DFT results

| Crystal | Space group | System | Theory | Result | expt. |
|---|---|---|---|---|---|
| AlCl3 | C2/m | - | r2SCAN+rVV10 | calculated band gap Eg 5.8 eV | - |
| Cu9O10 (copper oxide) | P2/m, #10 | - | r2SCAN | formation energy from the elements -0.7 eV/atom | - |
| Cs2Al4O7 (cesium aluminum oxide) | C2/m, #12 | - | r2SCAN | calculated Eg^dir 4.74 eV | - |
| BaCaTh2O6 | Pmc21 | - | r2SCANh | formation energy from the elements -3.6 eV/atom | - |
| AgBa2O6Sb | Fm-3m, #225 | - | r2SCAN | volume per atom 14 Å3/atom | - |
| LuCoZnGa4 intermetallic | Pmm2, #25 | - | r2SCAN | magnetization M 0.0 Bohr magnetons per atom | - |
| Sc5Re2O12 (scandium rhenium oxide) | C2/m, #12 | - | PBE | volume per atom 12 Å3/atom | - |
| Ta2VCo2Si3 (tantalum vanadium cobalt silicide) | Cmc21, #36 | - | PBE | volume per atom 13 Å3/atom | - |
| F2Li2O4PV | P1, #1 | - | a learned potential, on a structure that the potential relaxed and DFT didn't | MLIP-relaxed volume (no DFT relaxation) 9.52 Å3/atom; MLIP formation energy (MLIP-relaxed structure, no DFT relaxation) -2.824 eV/atom; ΔE_MLIP vs. competing phases (MLIP-relaxed, not DFT-relaxed) 38 meV atom⁻¹ | - |
| dimagnesium silicide | Cmcm, #63 | - | PBE | volume per atom 19 Å3/atom | Mg2Si (Fm-3m): volume = 21.34 Å³/atom (diffraction) |
| VOsSi (vanadium osmium silicide) | Pnma, #62 | without spin polarization | r2SCAN | formation energy from the elements -0.4 eV/atom | - |
| NaRhF6 (sodium rhodium fluoride) | I-4m2, #119 | - | r2SCAN | site magnetic moment (max.) 0.98 μ_B; saturation magnetic polarisation Js 0.00 T; magnetic energy difference ΔE = E_other − EFM (lowest-energy other order) -10 meV per magnetic atom | - |
| Rb3S4Se2U3 | C2/m, #12 | - | PBE | site magnetic moment (max.) 2.41 μ_B; saturation magnetic polarisation Js 0.30 T; abs((N_↑ − N_↓)/(N_↑ + N_↓)) at EF 100 %; magnetic energy difference ΔE = E_other − EFM (lowest-energy other order) 0.0 meV per magnetic atom | - |
| LiLaFeTe3 (lithium lanthanum iron telluride) | Cmcm, #63 | - | r2SCAN | current spin polarization along the optimal direction 0.0 %; maximal altermagnetic spin-splitting energy 0.00 eV; mean altermagnetic band splitting 0.000 eV; E(lowest non-altermagnetic order) − E(lowest altermagnetic order) -2.7 meV per magnetic atom | - |
| CsMnCl4 (cesium manganese chloride) | P4/mbm, #127 | - | r2SCAN+U+rVV10 fit to orders, mean field | MFA antiferromagnetic transition temperature T_N by energy-mapping analysis 566 K | - |
| La3Cu3Sb4 (lanthanum copper antimonide) | I-43d, #220 | - | r2SCAN+rVV10 | volume per atom 24 Å3/atom | - |
| SrPt4Sn2 intermetallic | I4/mcm, #140 | - | PBE | calculated band gap Eg 0.0 eV | - |
| YIrGe (yttrium iridium germanide) | Pnma, #62 | - | r2SCAN | formation energy from the elements -1.0 eV/atom | - |
| beta-NaFeO2-type lithium gallium disulfide | - | - | HSE06 | formation energy from the elements -1.2 eV/atom | - |
| LaCrF6 (lanthanum chromium fluoride) | R-3m, #166 | - | r2SCAN+U | formation energy from the elements -3.7 eV/atom | - |
| LaCrO4 | I41/amd | gap: own, wavelength: 589, thickness: 500 | r2SCAN with independent particles and r2SCAN's gap | high-frequency dielectric constant ε∞ in the independent-particle approximation 5.24 | - |
| BiCuP2Se6 | P-31c, #163 | - | r2SCAN+rVV10 | magnetization M 0.0 Bohr magnetons per atom | - |
| Mn2CrOsO6 (manganese chromium osmium oxide) | R3, #146 | - | r2SCAN+U | formation energy from the elements -1.9 eV/atom | - |
| NiO4Te | P21/c, #14 | - | r2SCAN+U | mass density 6.29 g/cc; decomposition energy (negative if stable) -55 meV atom⁻¹ | - |